First-principles data

- tetragonal BiCu2BS4 (I-42m, tetragonal): hybrid DFT (HSE06) computed bandgap energy 0.43 eV
- rhombohedral potassium bismuth selenide KBiSe2 (R-3m, rhombohedral), start: r²SCAN: GW (G₀W₀@r2SCAN) computed bandgap energy 1.96 eV [expt.: band gap = 1.09 eV (powder, diffuse reflectance)]
- double perovskite Y2CoMnO6: DFT (PBE) computed bandgap energy 0.30 eV
- tetragonal ZrTiPb intermetallic (I4/mmm, tetragonal), no spin: DFT (r2SCAN) computed bandgap energy 0.00 eV
- trigonal LaCuAsH (P3m1, trigonal): DFT (PBE) computed bandgap energy 0.10 eV
- tetragonal Ca4P2O (I4/mmm, tetragonal): hybrid DFT (HSE06) computed bandgap energy 2.04 eV
- tetragonal Mg2Rh intermetallic (I4/mmm, tetragonal): DFT (r2SCAN) computed bandgap energy 0.00 eV
- YbTaO2N (Pnma): DFT (r2SCAN) computed bandgap energy 0.00 eV
- Rb2CuSb (Cmme): HSEsol computed bandgap energy 1.62 eV
- hexagonal copper vanadium sulfide CuVS2 (P6_3mc, hexagonal), no spin: DFT (r2SCAN) computed bandgap energy 0.07 eV
- LiBe4AlN4 (C2/c): hybrid DFT (HSE06) computed bandgap energy 5.62 eV
- cubic potassium thallium chloride KTl2Cl6 (Fd-3m, cubic): hybrid DFT (HSE06) computed bandgap energy 0.00 eV